Calculated properties

r2SCAN meta-GGA predicts that TiNiGe [Pnma] (+1.5% biaxial strain in the (001) plane) has a calculated bandgap of 0.00 eV.
AM05 gives B4P3Sb [Amm2, #38] (uniaxially strained by +0.75% along [001]) a calculated bandgap of 0.34 eV.
HSE06 hybrid DFT gives MgAl2O4 [Cmcm] (+0.75% uniaxial strain along [100]) a calculated bandgap of 7.09 eV.
HISS+SOC gives ordered PbSe0.5Te0.5 [R-3m, #166] ((0001) in-plane biaxial strain of +1.5%) (remark: doubtful: the gap is so narrow that the bands may be crossed or inverted) a calculated bandgap of 0.14 eV. Experimentally, unstrained PbSe0.5Te0.5 (alloy, Fm-3m) has a band gap of 0.3 eV (300 K, optical gap).
DD-r²SCANH gives ordered YSc0.5In0.5N2 [Pmmm, #47] a calculated bandgap of 1.83 eV.
r2SCAN meta-GGA predicts that ordered ZnSn0.5Si0.5As2 [I-42m, #121] ((001) in-plane biaxial strain of -1.6%) has a calculated bandgap of 0.44 eV.
HSE06 hybrid DFT predicts that BaAl2O4 [P6322] (-0.75% uniaxial strain along [1-100]) has a calculated bandgap of 5.62 eV. As measured, unstrained BaAl2O4 (P63) has a band gap of 5.8 eV (approximate).
r2SCAN meta-GGA predicts that ordered Sn0.25Si0.75 [P3m1, #156] has a calculated bandgap of 0.15 eV.
BLYP predicts that LuMoN3 [Ama2, #40] has a calculated bandgap of 0.95 eV.
TASK gives WHfS4 [P-6m2, #187] a calculated bandgap of 0.00 eV.
HSE06 hybrid DFT gives barium cuprate (BaCuO2) [Cmcm, #63] a calculated bandgap of 2.50 eV.
rVV10 predicts that ICl [P21/c] has a calculated bandgap of 1.36 eV.